{"formula": "clinopyroxene calcium magnesium disilicate", "xc": "LAK", "shear modulus (isotropic average) [GPa]": 76.5, "polycrystalline Young's modulus E [GPa]": 190, "ν_iso": 0.238, "elastic constant C11 [GPa]": 224, "elastic constant C12 [GPa]": 78.1, "elastic constant C13 [GPa]": 60.4, "experimental value": "shear modulus 67 GPa (clinopyroxene, 298 K), Young's modulus 160.3 GPa (diopside, isotropic mean value for mineral), Poisson's ratio 0.26 (diopside, polycrystal, quasi-isotropic average)"}
{"formula": "lanthanum oxide bromide", "sg": "P4/nmm, tetragonal", "xc": "r2SCAN+rVV10", "lattice parameter a [Å]": 4.144, "lattice parameter c [Å]": 7.410, "experimental value": "a = 4.14, c = 7.36 Å (PbFCl type)"}
{"formula": "Cd1 Cs1 Se3 Y1", "sg": "Cmcm, orthorhombic", "xc": "B3LYP", "ΔEf [eV/atom]": -1.60}
{"formula": "KSbSe2", "sg": "P-1", "xc": "LAK", "remark": "it relaxed far from the starting structure", "ΔEf [eV/atom]": -0.80}
{"formula": "bunsenite (nickelous oxide)", "xc": "HSEsol", "spin moment of nickel [μ_B]": 1.66, "experimental value": "ordered moment 2 μB (rock salt, for Ni)"}
{"formula": "uranium disilicide", "sg": "I41/amd, tetragonal", "xc": "rev-vdW-DF2", "remark": "in its own antiferromagnetic order", "net magnetization [μB per atom]": 0.00}
{"formula": "tetragonal lanthanum carbide", "sg": "I4/mmm, tetragonal", "xc": "vdW-DF2", "lattice parameter a [Å]": 4.056, "lattice parameter c [Å]": 6.672, "experimental value": "a = 3.934, c = 6.572 Å (diffraction)"}
{"formula": "hexagonal La2O3", "sg": "P-3m1", "xc": "RPBE", "volume [Å3/atom]": 17.1, "experimental value": "La2O3 (Ia-3): volume 18.62 Å³/atom (diffraction)"}
{"formula": "Ga3 Ge2 O10 Pr3 S3", "sg": "P-62c, hexagonal", "case": "geometry: r2SCAN", "xc": "r2SCAN0", "remark": "4f levels left out", "calculated energy band gap [eV]": 5.62}
{"formula": "eskolaite (chromium sesquioxide)", "xc": "RPBE", "electronic part of the relative permittivity (εel)": 9.22, "experimental value": "electronic permittivity 6.5 (from n squared)"}
{"formula": "bcc columbium", "xc": "RPBE", "lattice parameter a [Å]": 3.328, "experimental value": "a = 3.3 Å (293 K, X-ray diffraction)"}
{"formula": "α-tin(II) oxide", "xc": "rev-vdW-DF2", "volume [Å3/atom]": 18.0, "experimental value": "volume 18.13 Å³/atom (296 K, diffraction)"}
{"formula": "wüstite (iron monoxide)", "case": "at the r2SCAN+U geometry", "xc": "B3LYP", "calculated direct band gap [eV]": 2.98}
{"formula": "paramelaconite (Cu4O3)", "xc": "optB86b-vdW", "remark": "in its own antiferromagnetic order", "net magnetization [μB per atom]": 0.00}
{"formula": "Y5Sn3", "sg": "P63/mcm", "xc": "vdW-DF3-opt2", "ΔEf [eV/atom]": -0.81, "experimental value": "formation enthalpy -582.4 kJ/mol (calorimetry)"}
{"formula": "Mn2SiO4", "sg": "Pnma", "xc": "r2SCAN0", "elastic constant C33 [GPa]": 270, "elastic constant C44 [GPa]": 58.4, "elastic constant C66 [GPa]": 47.3}
{"formula": "Zn2Mo3O8", "sg": "P63mc", "case": "on the r2SCAN+U structure", "xc": "G0W0 from PBE", "calculated direct band gap [eV]": 2.76, "experimental value": "smallest direct gap 1.9 eV (single crystal, photoelectrochemical photocurrent spectrum)"}
{"formula": "cubic perovskite europium(II) titanate", "xc": "BEEF-vdW", "shear modulus (isotropic average) [GPa]": 101, "polycrystalline Young's modulus E [GPa]": 253, "ν_iso": 0.254, "elastic constant C11 [GPa]": 312, "elastic constant C12 [GPa]": 101, "elastic constant C13 [GPa]": 101, "experimental value": "Young's modulus 280 GPa (from the resonant ultrasound elastic moduli of Li et al.), C11 307.2 GPa (cubic perovskite, single crystal, 288 K, resonant ultrasound spectroscopy), C12 107.1 GPa (at 288 K, by resonant ultrasound spectroscopy, on a single crystal)"}
{"formula": "lutetium monosilicide", "sg": "Cmcm, orthorhombic", "xc": "MS2", "lattice parameter a [Å]": 4.140, "b lattice parameter [Å]": 10.185, "lattice parameter c [Å]": 3.720, "experimental value": "a = 4.15, c = 3.75 Å (on the paper's own axes)"}
{"formula": "C15 CaAl2", "xc": "MS2", "lattice parameter a [Å]": 7.969, "experimental value": "a = 8.04 Å (C15 (Cu2Mg type), diffraction)"}
{"formula": "monoclinic zinc tungsten oxide", "xc": "revTPSS", "remark": "without LO-TO splitting", "highest-frequency Γ mode without LO–TO splitting [cm^-1]": 880, "experimental value": "highest zone-centre phonon 906.9 cm⁻¹ (Raman scattering)"}
{"formula": "NaCl-type holmium(III) nitride", "xc": "revPBE+D3", "ΔEf [eV/atom]": -1.85, "experimental value": "formation enthalpy -356 kJ/mol (rock salt)"}
{"formula": "dipotassium chromate", "sg": "Pnma, orthorhombic", "xc": "BLYP", "remark": "it relaxed far from the starting structure", "electronic part of the relative permittivity (εel)": 2.59}
{"formula": "ScRh3", "sg": "Pm-3m", "xc": "PBE0", "lattice parameter a [Å]": 3.884, "experimental value": "a = 3.903 Å (polycrystal)"}